{"formula": "As2O3", "sg": "C2, no. 5", "measured": "As2O3 (P21/c): bulk modulus 21 GPa (synchrotron powder diffraction in helium to 30 GPa)", "xc": "r2SCAN+rVV10", "pressure coefficient of the band gap dE_g/dP [meV/GPa]": -144, "theoretical derivative of the band gap with respect to ln V [eV]": 2.41, "theoretical change in the smallest direct energy gap per unit volumetric strain [eV]": 1.08, "bulk modulus under hydrostatic loading [GPa]": 16.8}
{"formula": "C9H13NOS2", "sg": "P21/m, no. 11", "xc": "r2SCAN+rVV10", "pressure coefficient of the band gap dE_g/dP [meV/GPa]": -41.2, "theoretical derivative of the band gap with respect to ln V [eV]": 0.47, "theoretical change in the smallest direct energy gap per unit volumetric strain [eV]": -0.26, "bulk modulus under hydrostatic loading [GPa]": 11.5}
{"formula": "PbAg2GeS4", "sg": "Ama2, no. 40", "xc": "r2SCAN meta-GGA", "pressure coefficient of the band gap dE_g/dP [meV/GPa]": -121, "theoretical derivative of the band gap with respect to ln V [eV]": 3.89, "bulk modulus under hydrostatic loading [GPa]": 32.2}
{"formula": "ZnBa2SbN", "sg": "P21/m, no. 11", "xc": "r2SCAN+rVV10", "pressure coefficient of the band gap dE_g/dP [meV/GPa]": -11.8, "theoretical derivative of the band gap with respect to ln V [eV]": 0.52, "theoretical change in the smallest direct energy gap per unit volumetric strain [eV]": 0.96, "bulk modulus under hydrostatic loading [GPa]": 44.3}
{"formula": "MnMgO2", "sg": "R-3m, no. 166", "xc": "r2SCAN+U", "pressure coefficient of the band gap dE_g/dP [meV/GPa]": 25.9, "theoretical derivative of the band gap with respect to ln V [eV]": -4.21, "theoretical change in the smallest direct energy gap per unit volumetric strain [eV]": -4.21, "normalized volume derivative of the magnetic moment, (V/M)(dM/dV)": 0.09, "bulk modulus under hydrostatic loading [GPa]": 162}
{"formula": "AlSe", "sg": "P63mc, no. 186", "xc": "r2SCAN+rVV10", "pressure coefficient of the band gap dE_g/dP [meV/GPa]": -175, "theoretical derivative of the band gap with respect to ln V [eV]": 4.56, "theoretical change in the smallest direct energy gap per unit volumetric strain [eV]": -0.08, "bulk modulus under hydrostatic loading [GPa]": 26.0}
{"formula": "NbZnO3F", "sg": "C2/m, no. 12", "xc": "r2SCAN meta-GGA", "pressure coefficient of the band gap dE_g/dP [meV/GPa]": -9.0, "theoretical derivative of the band gap with respect to ln V [eV]": 1.21, "theoretical change in the smallest direct energy gap per unit volumetric strain [eV]": 1.26, "bulk modulus under hydrostatic loading [GPa]": 134}
{"formula": "MoRbCl6", "sg": "Cm, no. 8", "xc": "r2SCAN+U+rVV10", "pressure coefficient of the band gap dE_g/dP [meV/GPa]": -52.5, "theoretical derivative of the band gap with respect to ln V [eV]": 0.68, "theoretical change in the smallest direct energy gap per unit volumetric strain [eV]": 0.58, "normalized volume derivative of the magnetic moment, (V/M)(dM/dV)": 0.07, "bulk modulus under hydrostatic loading [GPa]": 13.0}
{"formula": "Ga2MoO4(SeO3)2", "sg": "Pnma", "xc": "r2SCAN meta-GGA", "pressure coefficient of the band gap dE_g/dP [meV/GPa]": 18.6, "theoretical derivative of the band gap with respect to ln V [eV]": -0.80, "theoretical change in the smallest direct energy gap per unit volumetric strain [eV]": -0.64, "bulk modulus under hydrostatic loading [GPa]": 42.8}
{"formula": "PaCs3Se8", "sg": "I-42m, no. 121", "xc": "r2SCAN+rVV10", "pressure coefficient of the band gap dE_g/dP [meV/GPa]": -1.8, "theoretical derivative of the band gap with respect to ln V [eV]": 0.03, "theoretical change in the smallest direct energy gap per unit volumetric strain [eV]": -0.09, "bulk modulus under hydrostatic loading [GPa]": 18.6}
{"formula": "InZn2AgS4", "sg": "I-42m, no. 121", "xc": "r2SCAN meta-GGA", "pressure coefficient of the band gap dE_g/dP [meV/GPa]": 40.3, "theoretical derivative of the band gap with respect to ln V [eV]": -2.79, "theoretical change in the smallest direct energy gap per unit volumetric strain [eV]": -2.79, "bulk modulus under hydrostatic loading [GPa]": 69.2}
{"formula": "MgV2Co3Sb3", "sg": "Cc", "xc": "r2SCAN meta-GGA", "pressure coefficient of the band gap dE_g/dP [meV/GPa]": 4.3, "theoretical derivative of the band gap with respect to ln V [eV]": -0.62, "theoretical change in the smallest direct energy gap per unit volumetric strain [eV]": -0.64, "bulk modulus under hydrostatic loading [GPa]": 144}